First-principles data

crystal	space group	theory	result	measured
NaCl-type GdBi	-	GGA-PBEsol	lattice constant a 6.293 Å; density 9.761 g/cm³; mean distance to the nearest neighbour 3.147 Å; shortest distance between two atoms 3.147 Å	a = 6.32 Å (rock salt)
Rb2CuAuI2Br4	Fmmm, No. 69	r2SCAN meta-GGA	electron effective mass 0.29 electron masses	-